DFT results

Calculations on Ge3Si [P-4m2] (-1% uniaxial strain along [001]) with PBE yield a ΔE vs. the undeformed cell of 0.694 meV per atom and a uniaxial stress σ (positive in tension) of -0.946 GPa. Measurements on unstrained LuH2 (Fm-3m) find a volume of 10.62 Å³/atom (diffraction). Calculations on fluorite-type LuH2 [Fm-3m] (-0.5% biaxial strain in the (111) plane) with CHGNet 0.3.0 (machine-learned potential) yield an atomic volume of 10.6 Å³/atom. In experiments on CuBr (F-43m), the volume is 23.09 Å³/atom (diffraction). Calculations on gamma-CuBr [F-43m] with PBE yield an atomic volume of 23.4 Å³/atom. Calculations on trigonal Mg₃O₂Te [P3̄m1, No. 164] with PBE yield a near-Fermi-level density of states (DOS, window half-width ≈ 0.2 eV) of 0.202 states/eV per atom. Calculations on monoclinic YAlGa₂N₄ [Pm, No. 6] with r2SCAN+D3(BJ) (remark: doubtful: it includes the strain energy of another functional's geometry) yield an E_form of -1.06 eV atom⁻¹. Calculations on orthorhombic Ni₂GaAs [Pmc2₁, No. 26] (under biaxial strain of -2% in the (001) plane) with PBEsol yield a lattice constant a of 3.450 angstrom, a cell length b of 5.566 angstrom, a unit-cell parameter c of 5.415 angstrom, a density of 8.368 g cm⁻³, an average nearest-neighbour interatomic distance of 2.329 angstrom and a shortest Ga–X distance (X in the first shell) of 2.360 angstrom. Measurements on unstrained SiO2 (P42/mnm) find an optical gap of 8.75 eV (single crystal, 290 K, optical absorption threshold). With PBEsol, we obtain for alpha-quartz silicon(IV) oxide [P3₂21, No. 154] ((0001) plane strained biaxially by +1%, remaining dimensions unchanged) a theoretical lowest direct bandgap of 5.995 eV. Calculations on cubic LuYOsMg [F4̄3m, No. 216] with PET-MAD-S 1.6 (machine-learned potential) yield a bulk modulus K of 84 GPa. With LDA, we obtain for VPt2Te6 [C2/m] a total magnetic moment per atom of 0.21 μ_B/atom. With r2SCAN, we obtain for orthorhombic MnFePtPd [Pmmm, No. 47] a near-Fermi-level density of states (DOS, window half-width ≈ 0.4 eV) of 0.537 states/eV per atom and a maximum spin magnetic moment on a single atom of 3.981 Bohr magnetons. With PBEsol, we obtain for ScInN2 [R-3m] (-2% biaxial strain in the (10-10) plane) a ΔE vs. the undeformed cell of 12.64 meV per atom and a ⟨σ∥⟩ (tension positive) of -8.821 GPa. Calculations on rhombohedral Cu₆Zn [R3̄m, No. 166] (under biaxial strain of +1.5% in the (0001) plane) with PBEsol yield a lattice constant a of 2.591 angstrom, a unit-cell parameter c of 42.90 angstrom, a density of 8.921 g cm⁻³, an average nearest-neighbour interatomic distance of 2.522 angstrom, a shortest Zn–X distance (X in the first shell) of 2.580 angstrom and a maximum first-shell Zn–neighbour separation r_max of 2.591 angstrom. With PBE, we obtain for hexagonal La₂BiAlO₆ [P6̄m2, No. 187] a theoretical electronic band gap of 2.36 eV. With RPBE, we obtain for monoclinic ZrVC₂ [C2/m, No. 12] (-1.6% axial strain in the [100] direction) a near-Fermi-level density of states (DOS, window half-width ≈ 0.2 eV) of 0.446 states/eV per atom. With LAK, we obtain for Cd3Mg3SSe5 [P3m1] (remark: doubtful: it includes the strain energy of another functional's geometry) an E_form of -1.15 eV atom⁻¹. With PBE, we obtain for W2MoSi6 [C222] (remark: doubtful: it includes the strain energy of another functional's geometry) an E_form of -0.34 eV atom⁻¹.